Compound & Space group & Case & Theory & Remark & Result & experiment \\
\hline
Ta$_3$Mo$_3$Ge$_2$Si & P-62m & - & DFT (LDA) & - & calculated band gap 0.0 eV & - \\
SrMgSe$_2$ & R3m & same cell size and shape as CaMgSe$_2$ & DFT (LDA) & - & calculated band gap 2.1 eV & - \\
Tl2Li3I5 & C2/m & - & DFT (LDA) & doubtful: this method may have relaxed the cell to another structure than the given one & bulk elastic modulus 26 GPa & - \\
monoclinic yttrium niobate & - & - & HSE06+BSE & - & lowest direct exciton binding energy 0.879 eV; lowest bright exciton energy 4.853 eV; BSE refractive index at 589 nm 2.214 & - \\
CuAu-ordered CuAlSe2 & P-4m2 & +1.6% uniaxial strain along [110] & DFT (LDA) & - & cell volume per atom 20 A^3/atom & unstrained CuAlSe2 (I-42d): volume 21.54 Å³/atom (diffraction) \\
CaHN & Pnma & - & DFT-r2SCAN & - & minimum optical phonon frequency ω$_{min}$ at the Γ point (imaginary modes negative) 138.2 cm^-1; orientationally averaged electronic relative permittivity ε$_r$,∞ 4.345; n$_{avg}$ (long-wavelength limit, mean over directions) 2.084 & - \\
AgLi$_2$PS$_4$ & I-42m & sheared by +4.5% between the [100] and [001] axes & DFT-HSE06 & - & mean nearest-neighbour (NN) spacing 2.205 Å; distance from silver to the closest atom in its first coordination shell 2.607 Å; longest Ag–X distance (X = first-shell neighbor) 2.625 Å & - \\
Rb2KTlI4 & P2/m & - & rev-vdW-DF2 & doubtful & conduction-band effective mass 0.50 m_e & - \\
RbKSb2S4 & C2 & biaxially strained by +0.8% in the (001) plane & PET-OMat-S+D3(BJ) (machine-learned potential) & - & energy difference ΔE with respect to the unstrained lattice 0.436 meV per atom; mean in-plane stress σ$_∥$ (positive = tensile) 0.287 GPa & - \\
Hf$_2$PdAg & P4/mmm & same cell size and shape as Lu$_2$PdAg & OFR2 & doubtful & mean magnitude of the group velocity on the Fermi surface 3.222 10⁵ m/s & - \\
PtAuAl$_2$ & Fm-3m & - & PET-OMAD-S (machine-learned potential) & - & cell volume per atom 15 A^3/atom & - \\
Ba2TaS2Se2 & I4/mmm & - & PET-OMat-S (machine-learned potential) & - & bulk elastic modulus 58 GPa & - \\
Ta$_4$Mo & R-3m & +2.25% uniaxial deformation along [11-20] & SevenNet-l3i5 (machine-learned potential) & without LO-TO splitting & highest optical phonon frequency at Γ 171 cm^-1 & - \\
strontium molybdate & I4$_1$/amd & - & PET-OMat-S (machine-learned potential) & - & cell volume per atom 17 A^3/atom & SrMoO4 (I41/a): volume 14.64 Å³/atom (298 K, diffraction) \\
MoNi$_2$ & Cmcm & - & DFT-HSE06 & without LO-TO splitting & highest optical phonon frequency at Γ 291 cm^-1 & - \\
Ta$_2$WSiC$_4$ & P3m1 & - & DFT-r2SCAN & - & unit-cell edge length a 3.251 Å; unit-cell edge length c 11.22 Å; calculated density 10.05 g cm⁻³; mean nearest-neighbour (NN) spacing 1.977 Å; distance from carbon to the closest atom in its first coordination shell 1.906 Å; longest C–X distance (X = first-shell neighbor) 2.162 Å & - \\
TaRuCo & P6$_3$/mmc & - & DFT-PBEsol & - & density of electronic states g(E) within roughly 0.2 eV on either side of the Fermi level 0.657 states/eV per atom & - \\
AlB2-type magnesium diboride & - & - & r²SCAN+SOC & - & cell volume per atom 10 A^3/atom & volume 9.68 Å³/atom (diffraction) \\
YInSc$_2$Te$_2$ & P4mm & - & DFT-HSE06 & - & E$_f$ -0.7 eV/atom & - \\
Au$_4$Ag$_3$ & I4/mmm & - & EAM (force field) & - & minimum optical phonon frequency ω$_{min}$ at the Γ point (imaginary modes negative) 33.81 cm^-1 & - \\
magnesium silicide & P4/nmm & - & DFT-PBEsol & - & room-temperature resistivity 31 μΩ cm & - \\
Hf$_2$TiSiC$_4$ & P3m1 & - & DFT-HSE06 & - & E$_f$ -0.2 eV/atom & - \\
ordered Zn$_{0.75}$Cd$_{0.25}$Te & Amm2 & - & r²SCAN+rVV10 & - & calculated band gap 1.5 eV & - \\
ordered Sc$_2$Se$_{2.5}$S$_{0.5}$ & Fdd2 & - & DFT (LDA) & doubtful & conduction-band effective mass 0.35 m_e & - \\